Calculated properties

When trigonal In<sub>4</sub>P<sub>2</sub>BiSb in P3m1, No. 156 is calculated with SOGGA (remark: without LO-TO splitting), the highest-frequency Γ mode without LO–TO splitting is 309 cm-1. We ran MACE-MPA-0 (machine-learned potential) on tetragonal ZrTiZn in P4/nmm, No. 129 (remark: without LO-TO splitting) and found that its highest-frequency Γ mode without LO–TO splitting is 252 cm-1. We ran PET-MAD-S 1.6+D3(BJ) (machine-learned potential) on half-Heusler YPdSb in F-43m (remark: without LO-TO splitting) and found that its highest-frequency Γ mode without LO–TO splitting is 176 cm-1. We ran PET-OMat-S (machine-learned potential) on orthorhombic In<sub>5</sub>Sb<sub>3</sub>Se<sub>3</sub> in Pmm2, No. 25 (remark: without LO-TO splitting) and found that its highest-frequency Γ mode without LO–TO splitting is 220 cm-1. We ran optB88-vdW on cubic Pd<sub>3</sub>In in Pm-3m, No. 221 (remark: without LO-TO splitting) and found that its highest-frequency Γ mode without LO–TO splitting is 192 cm-1. When monoclinic CdHgZn<sub>2</sub>S<sub>4</sub> in Cm, No. 8 is calculated with r2SCAN meta-GGA (remark: without LO-TO splitting), the highest-frequency Γ mode without LO–TO splitting is 317 cm-1. When cubic ordered Hf<sub>0.5</sub>Ti<sub>0.5</sub>Ru in Fm-3m, No. 225 (+2.4% (001) biaxial strain) is calculated with r2SCAN meta-GGA (remark: without LO-TO splitting), the highest-frequency Γ mode without LO–TO splitting is 240 cm-1. When trigonal NaCaLaCl<sub>6</sub> in P3, No. 143 is calculated with PET-MAD-S 1.6 (machine-learned potential) (remark: without LO-TO splitting), the highest-frequency Γ mode without LO–TO splitting is 240 cm-1. When trigonal CdZn<sub>3</sub>Se<sub>3</sub>Te in P3m1, No. 156 is calculated with DFT-LDA (remark: without LO-TO splitting), the highest-frequency Γ mode without LO–TO splitting is 232 cm-1. We ran DFT (PBEsol) on orthorhombic CdMg<sub>2</sub>S<sub>2</sub>Se in Cmc2<sub>1</sub>, No. 36 (remark: without LO-TO splitting) and found that its highest-frequency Γ mode without LO–TO splitting is 342 cm-1. We ran DFT (PBEsol) on Sc2Co3Ga in R-3m (-1% uniaxial strain along [1-100]) (remark: without LO-TO splitting) and found that its highest-frequency Γ mode without LO–TO splitting is 352 cm-1. In the lab, Ga2O3 (corundum, R-3c) shows a highest zone-centre phonon of 686.7 cm⁻¹ (film, Raman scattering). When alpha-Ga<sub>2</sub>O<sub>3</sub> (+3% [1-100] uniaxial strain) is calculated with r2SCAN meta-GGA (remark: without LO-TO splitting), the highest-frequency Γ mode without LO–TO splitting is 696 cm-1.